Task: estimate the DFT (PBEsol) result for Heusler ScPd2Sn (No. 225).
Answer: elastic stiffness c44 68.15 GPa and VRH Poisson's ratio 0.385

Q: What does EAM (force field) give for Ti2WAl5 (No. 123)?
A: The elastic stiffness c44 is 31.22 GPa and the VRH Poisson's ratio is 0.370.

Task: estimate the PET-OMAD-S (machine-learned potential) result for ordered Mg0.5Zn0.5S0.5Se0.5 (No. 160).
Answer: elastic stiffness c44 17.37 GPa, VRH Poisson's ratio 0.333, v_L (polycrystal) 4.815 km s⁻¹, aggregate shear-wave velocity V_S 2.407 km s⁻¹ and Debye temperature (elastic) 285.1 K

Q: What does PET-OMAD-S (machine-learned potential) give for SrGaSnH (P3m1)?
A: The elastic stiffness c44 is 30.54 GPa, the VRH Poisson's ratio is 0.230, the v_L (polycrystal) is 3.798 km s⁻¹, the aggregate shear-wave velocity V_S is 2.248 km s⁻¹ and the Debye temperature (elastic) is 268.1 K.

Task: estimate the DFT (PBEsol) result for B2 ScRu.
Answer: elastic stiffness c44 47.18 GPa, Drude plasma energy ħω_p averaged over directions 7.558 eV, mean ρ_0 × λ over crystal directions 6.230 10⁻¹⁶ Ω m², VRH Poisson's ratio 0.337, v_L (polycrystal) 5.516 km s⁻¹ and aggregate shear-wave velocity V_S 2.735 km s⁻¹

Task: estimate the PET-OMAD-S (machine-learned potential) result for γ''-NbNi3 (I4/mmm).
Answer: elastic stiffness c44 122.5 GPa, VRH Poisson's ratio 0.298, v_L (polycrystal) 6.047 km s⁻¹, aggregate shear-wave velocity V_S 3.243 km s⁻¹ and Debye temperature (elastic) 472.2 K

Task: estimate the PET-OMAD-S (machine-learned potential) result for beta-Mg3As2 (P-3m1).
Answer: elastic stiffness c44 26.28 GPa, VRH Poisson's ratio 0.303, v_L (polycrystal) 4.962 km s⁻¹, aggregate shear-wave velocity V_S 2.640 km s⁻¹ and Debye temperature (elastic) 318.4 K

Task: estimate the DFT (PBEsol) result for Na2Te (Fm-3m).
Answer: elastic stiffness c44 12.24 GPa, VRH Poisson's ratio 0.260, v_L (polycrystal) 3.434 km s⁻¹, aggregate shear-wave velocity V_S 1.956 km s⁻¹ and Debye temperature (elastic) 204.3 K

Q: What does MACE-MPA-0 (machine-learned potential) give for YAlN2 (No. 156)?
A: The elastic stiffness c44 is 20.41 GPa, the VRH Poisson's ratio is 0.385, the v_L (polycrystal) is 6.334 km s⁻¹, the aggregate shear-wave velocity V_S is 2.739 km s⁻¹ and the Debye temperature (elastic) is 378.2 K.

Q: What does PET-OMat-S (machine-learned potential) give for Be (P63/mmc)?
A: The elastic stiffness c44 is 143.3 GPa, the VRH Poisson's ratio is 0.109, the v_L (polycrystal) is 12.31 km s⁻¹, the aggregate shear-wave velocity V_S is 8.154 km s⁻¹ and the Debye temperature (elastic) is 1337 K.
Experiment gives Be (P63/mmc) a C44 of 163 GPa (hexagonal, single crystal, 298 K, adiabatic), a Poisson's ratio of 0.032 (polycrystal, 295 K), a longitudinal speed of sound of 12890 m/s (293 K), a transverse speed of sound of 8.83 km/s (polycrystal, 300 K) and a Debye temperature of 1440 K (calorimetric, low-temperature limit).

Q: What does DFT (PBEsol) give for zinc blende indium phosphide?
A: The elastic stiffness c44 is 43.26 GPa, the VRH Poisson's ratio is 0.292, the H_V (empirical estimate) is 4.874 GPa, the v_L (polycrystal) is 4.797 km s⁻¹, the aggregate shear-wave velocity V_S is 2.599 km s⁻¹ and the Debye temperature (elastic) is 294.0 K.
When it is measured, the C44 is 46 GPa, the Poisson's ratio is 0.369 (zincblende, 300 K, stress and strain within {111} plane; derived from measured elastic constants, ultrasonic wave velocity), the nanoindentation hardness is 5.1 GPa, the longitudinal speed of sound is 5.13 km/s, the transverse speed of sound is 3.08 km/s and the Debye temperature is 321 K (zincblende, 0 K).

Q: What does PET-MAD-S 1.6 (machine-learned potential) give for Ti2CuAl (No. 139)?
A: The elastic stiffness c44 is 100.8 GPa, the VRH Poisson's ratio is 0.299, the v_L (polycrystal) is 6.084 km s⁻¹, the aggregate shear-wave velocity V_S is 3.258 km s⁻¹ and the Debye temperature (elastic) is 440.7 K.

Task: estimate the CHGNet 0.3.0 (machine-learned potential) result for LuAu2 (I4/mmm).
Answer: elastic stiffness c44 12.49 GPa, VRH Poisson's ratio 0.419, v_L (polycrystal) 2.854 km s⁻¹, aggregate shear-wave velocity V_S 1.066 km s⁻¹ and Debye temperature (elastic) 131.5 K

Q: What does PET-OMAD-S (machine-learned potential) give for BaGeF6 (R-3m)?
A: The elastic stiffness c44 is 17.93 GPa, the VRH Poisson's ratio is 0.300, the v_L (polycrystal) is 4.237 km s⁻¹, the aggregate shear-wave velocity V_S is 2.263 km s⁻¹ and the Debye temperature (elastic) is 313.8 K.

Task: estimate the PET-OMAD-S (machine-learned potential) result for sodium bifluoride (No. 140).
Answer: elastic stiffness c44 10.39 GPa, VRH Poisson's ratio 0.281, v_L (polycrystal) 4.912 km s⁻¹, aggregate shear-wave velocity V_S 2.711 km s⁻¹ and Debye temperature (elastic) 418.8 K

Task: estimate the DFT (PBEsol) result for BaAgBi (No. 194).
Answer: elastic stiffness c44 23.31 GPa, VRH Poisson's ratio 0.244, v_L (polycrystal) 3.026 km s⁻¹, aggregate shear-wave velocity V_S 1.760 km s⁻¹ and Debye temperature (elastic) 183.3 K
Experimentally, BaAgBi (P63/mmc) has a Debye temperature of 173 K (single crystal, calorimetric, low-temperature Cp/T fit with T^3 and T^5 terms).

Task: estimate the PET-OMAD-S (machine-learned potential) result for wurtzite aluminum nitride (No. 186) (at 10 GPa).
Answer: elastic stiffness c44 106.1 GPa, VRH Poisson's ratio 0.287, v_L (polycrystal) 10.81 km s⁻¹, aggregate shear-wave velocity V_S 5.914 km s⁻¹ and Debye temperature (elastic) 911.6 K
Measurements on AlN (P63mc) at ambient pressure find a Poisson's ratio of 0.24 (ceramic, substrate material), a longitudinal speed of sound of 10.4 km/s and a transverse speed of sound of 6280 m/s (ceramic). Measurements on AlN (wurtzite, P63mc) at ambient pressure find a C44 of 122.9 GPa and a Debye temperature of 950 K (0 K, calorimetric).

Task: estimate the DFT (PBE) result for B2 TaMo (in the WMo lattice).
Answer: elastic stiffness c44 82.10 GPa, VRH Poisson's ratio 0.344, v_L (polycrystal) 5.359 km s⁻¹, aggregate shear-wave velocity V_S 2.613 km s⁻¹ and Debye temperature (elastic) 347.8 K

Task: estimate the DFT (PBE) result for bcc molybdenum (at 2.5 GPa).
Answer: elastic stiffness c44 103.2 GPa, VRH Poisson's ratio 0.306, v_L (polycrystal) 6.521 km s⁻¹, aggregate shear-wave velocity V_S 3.445 km s⁻¹ and Debye temperature (elastic) 458.4 K
Experiment gives Mo (Im-3m) at ambient pressure a C44 of 110 GPa (single crystal, 293 K, ultrasonic), a Poisson's ratio of 0.3, a longitudinal speed of sound of 6475 m/s (293 K) and a transverse speed of sound of 3.35 km/s (polycrystal, 295 K). Experiment gives Mo (bcc, Im-3m) at ambient pressure a Debye temperature of 380 K (mean value).

Task: estimate the PET-OMAD-S (machine-learned potential) result for Hf2NbC2N (No. 156).
Answer: elastic stiffness c44 193.4 GPa, VRH Poisson's ratio 0.231, v_L (polycrystal) 6.377 km s⁻¹, aggregate shear-wave velocity V_S 3.773 km s⁻¹ and Debye temperature (elastic) 550.0 K

Task: estimate the DFT (PBEsol) result for LiNi2Si (No. 225).
Answer: elastic stiffness c44 126.1 GPa and VRH Poisson's ratio 0.318

Task: estimate the PET-OMAD-S (machine-learned potential) result for RbLiSe (No. 129).
Answer: elastic stiffness c44 11.75 GPa, VRH Poisson's ratio 0.238, v_L (polycrystal) 3.386 km s⁻¹, aggregate shear-wave velocity V_S 1.984 km s⁻¹ and Debye temperature (elastic) 221.7 K

Task: estimate the SevenNet-0 (machine-learned potential) result for AgCuAl2 (No. 156).
Answer: elastic stiffness c44 37.51 GPa, VRH Poisson's ratio 0.374, v_L (polycrystal) 4.961 km s⁻¹, aggregate shear-wave velocity V_S 2.228 km s⁻¹ and Debye temperature (elastic) 300.9 K

Q: What does PET-MAD-S 1.6 (machine-learned potential) give for AlB2-type tantalum diboride (No. 191)?
A: The elastic stiffness c44 is 252.3 GPa, the VRH Poisson's ratio is 0.184, the v_L (polycrystal) is 6.487 km s⁻¹, the aggregate shear-wave velocity V_S is 4.036 km s⁻¹ and the Debye temperature (elastic) is 633.8 K.
Experimentally, it has a Debye temperature of 452 K (calorimetric, low temperature, acoustic modes only convention, low-temperature heat capacity).